Computed values

formula & symmetry & method & calculated energy gap [eV] & experimental value \\
\hline
Mo$_{2}$Be$_{2}$C$_{3}$ & P6$_{3}$/mmc, no. 194 & HSE & 0.00 & - \\
TlSn$_{2}$Br$_{5}$ & I4/mcm, no. 140 & r2SCAN+rVV10 & 2.51 & - \\
Cs$_{2}$Tl$_{2}$NiSn$_{2}$Te$_{9}$ & Fmmm, no. 69 & HSE & 0.64 & - \\
rhombohedral CaUO$_{4}$ & - & r2SCAN+U & 2.66 & - \\
Pt$_{2}$Te$_{3}$ & P6$_{3}$/mmc, no. 194 & LDA & 0.00 & - \\
Pd16B3 & C2/c & r²SCAN & 0.00 & - \\
BaCa$_{2}$Bi$_{3}$ & Pmmm, no. 47 & rev-vdW-DF2 & 0.00 & - \\
NF3 & P213 & HSE & 9.27 & - \\
ordered AlSb$_{0.25}$As$_{0.75}$ & Pmn2$_{1}$, no. 31 & HSE & 2.01 & - \\
Li$_{2}$Ca$_{6}$Sc$_{4}$O$_{11}$ & R-3m, no. 166 & r²SCAN & 0.00 & - \\
YIrN$_{2}$ & R-3m, no. 166 & HSE & 2.73 & - \\
GaVO$_{4}$ & P-1, no. 2 & HSE & 3.37 & - \\
Rb$_{2}$ZnAlAs$_{2}$Br & I-4m2, no. 119 & HSE & 1.34 & - \\
(SF3)(BF4) & P213 & HSE06+D3 & 7.77 & - \\
GaN & P6cc, no. 184 & r²SCAN & 2.20 & GaN (wurtzite, P63mc): band gap = 3.5 eV \\
monoclinic GaAlO$_{3}$ & - & HSE & 5.14 & GaAlO3 (alloy, R-3c): band gap = 6.45 eV (film, XPS energy-loss onset) \\
Pb$_{4}$La$_{4}$Ti$_{7}$O$_{24}$ & P-43m, no. 215 & r2SCANh & 3.11 & - \\
Al$_{2}$HfTi$_{2}$O$_{9}$ & R-3c, no. 167 & DD-RSH-CAM with spin-orbit coupling & 6.25 & - \\
BaGeSi & P2$_{1}$/m, no. 11 & DD-RSH-CAM with spin-orbit coupling & 1.12 & - \\
CdGa$_{2}$GeN$_{4}$ & I-42m, no. 121 & HSE & 2.49 & - \\
NaScS$_{2}$ & R-3m, no. 166 & GW (G₀W₀@r2SCAN) & 3.40 & - \\
Mg3GeSb4(BF4)4F18 & R3 & DD-r2SCANH with spin-orbit coupling & 8.75 & - \\
LiAgV$_{2}$Te$_{3}$ & P6$_{3}$mc, no. 186 & HSE & 1.92 & - \\
stannite Cu$_{2}$CdSiTe$_{4}$ & I-42m, no. 121 & HSE & 1.30 & - \\
Cu$_{2}$O & P6$_{4}$22, no. 181 & HSE & 0.10 & Cu2O (Pn-3m): band gap = 2.17 eV (0 K) \\
ordered Sn$_{0.25}$Ge$_{0.25}$Si$_{0.5}$ & Pna2$_{1}$, no. 33 & r²SCAN & 0.60 & - \\
Cs$_{3}$SbF$_{6}$ & R3, no. 146 & HSE & 5.90 & - \\
GeS$_{2}$ & P2$_{1}$/c, no. 14 & HSE06+D3 & 3.31 & GeS2 (amorphous, glass): optical gap = 3.2 eV (approximate) \\
Sr$_{4}$Ti$_{3}$Nb$_{2}$O$_{15}$ & R-3m, no. 166 & DD-r2SCANH with spin-orbit coupling & 3.54 & - \\
PbP & Fm-3m, no. 225 & r²SCAN & 0.00 & - \\
Ba6SnNb4O18 & R-3m & r²SCAN & 3.77 & - \\
chalcopyrite ZnGeAs2 & I-42d & G0W0 with spin-orbit coupling & 1.05 & band gap = 1.16 eV (chalcopyrite) \\